SevenNet-0 (machine-learned potential) predicts that BaLaLuO2 (Pmmn) (superlattice, 2/2 stacking) has an atomic volume of 28.1 Å^3/atom.
r2SCAN+SOC gives Ba2PtCu (R3m) an atomic volume of 36.9 Å^3/atom.
r²SCAN predicts that MgSiAsP (I212121) (superlattice, 1/1 stacking) has an atomic volume of 22.0 Å^3/atom.
r²SCAN predicts that TiNbMoRu4Ag (P4mm) (superlattice, 2/2 stacking) has an atomic volume of 15.1 Å^3/atom.
PBEsol gives Cs2MnCdBr6 (P-3m1) (superlattice, 1/1 stacking) an atomic volume of 32.6 Å^3/atom.
MACE-MPA-0 (machine-learned potential) gives CrTi2HfC2N2 (Cm) (superlattice, 2/2 stacking) an atomic volume of 10.0 Å^3/atom.
PBEsol gives TaNb2SiGe (Pmc21) (superlattice, 4/4 stacking) an atomic volume of 15.9 Å^3/atom.
PET-OMat-S (machine-learned potential) gives PuRh3B2 (P6/mmm) an atomic volume of 13.3 Å^3/atom.
PBEsol gives 3C-aluminum nitride an atomic volume of 10.5 Å^3/atom. In the lab, AlN (P63mc) shows a volume of 10.43 Å³/atom (diffraction).
PBEsol gives Ge2AsP (Aem2) (superlattice, 4/4 stacking) an atomic volume of 18.7 Å^3/atom.
r²SCAN predicts that BeCu2SiSe2S2 (Amm2) (superlattice, 3/3 stacking) has an atomic volume of 18.2 Å^3/atom.
PBEsol gives SiGeS4 (I-4) (superlattice, 1/1 stacking) an atomic volume of 22.5 Å^3/atom.
PBEsol predicts that Sr3MgSe2S2 (P4mm) (superlattice, 2/2 stacking) has an atomic volume of 26.4 Å^3/atom.
HSE06 gives ThSi2-type YSi2 (I41/amd) an atomic volume of 19.1 Å^3/atom. As measured, YSi2 (P6/mmm) has a volume of 17.53 Å³/atom (diffraction).
PBEsol predicts that Ca3SiO (Pm-3m) has an atomic volume of 20.2 Å^3/atom. Experimentally, Ca3SiO (Pnma) has a volume of 20.98 Å³/atom (diffraction).
r2SCAN-L predicts that 2H beta-CuCNS has an atomic volume of 17.1 Å^3/atom. When CuCNS (Pbca) is measured, the volume is 16.53 Å³/atom (diffraction).